Computed values

- tetragonal AlBCu2Se4(100) surface (I-4, tetragonal), 10.8 Å slab: PBEsol theoretical direct band gap 0.606 eV
- cubic CaCoH6Li (F-43m, cubic): HSEsol theoretical direct band gap 4.335 eV
- Pb4SnSe4Te (R-3m), (11-20) surface, 4.3 Å film: HSE06 theoretical direct band gap 1.937 eV [experiment: bulk Pb4SnSe4Te (alloy, Fm-3m): band gap = 0.14 eV (300 K, handbook value)]
- rhombohedral Cd4S3Te(11-20) surface (R3m, rhombohedral), 10.6 Å slab: HISS+SOC theoretical direct band gap 2.109 eV
- tetragonal In2N4ScY (P4mm, tetragonal): HSE12s theoretical direct band gap 1.870 eV
- hexagonal Li2S(11-20) surface (P63/mmc, hexagonal), 9.7 Å slab: HSE06@PBE theoretical direct band gap 4.197 eV
- SrAg2S2 (P-3m1), (0001) surface, 6.9 Å film: HSE06 theoretical direct band gap 1.992 eV
- monoclinic GeSi(010) surface (Cm, monoclinic), 7.9 Å layer with hydrogen surface passivation: LDA theoretical direct band gap 1.159 eV
- monoclinic AgBiSe3Sr(010) surface (P21/m, monoclinic), 8.4 Å slab: HISS+SOC theoretical direct band gap 1.850 eV
- trigonal S2TeZn3(11-20) surface (P3m1, trigonal), 7.9 Å slab: r2SCAN+rVV10+SOC theoretical direct band gap 2.201 eV
- monoclinic BrClZr (P21/m, monoclinic), atomically thin sheet, 2-layer-thick film: r2SCAN+D3(BJ) theoretical direct band gap 0.578 eV
- tetragonal AlIn4P4Sb (I-4m2, tetragonal): MS0 theoretical direct band gap 0.714 eV
- monoclinic AgS2Sb(001) surface (P2/c, monoclinic), 5.4 Å slab: HSE06 theoretical direct band gap 1.702 eV [experiment: bulk AgS2Sb (miargyrite, monoclinic, Cc): band gap = 1.72 eV (powder, diffuse reflectance spectroscopy)]
- orthorhombic Hg2MgS3(100) surface (Cmc21, orthorhombic), 18.4 Å slab: HSE12 theoretical direct band gap 2.422 eV
- F3Pb, (001)-cut slab, around 9 angstroms thick, outermost fluorine swapped out for chlorine: PBEsol theoretical direct band gap 2.440 eV
- tetragonal O2Pb(110) surface (I4/m, tetragonal), 15.9 Å slab: HSE06 theoretical direct band gap 1.644 eV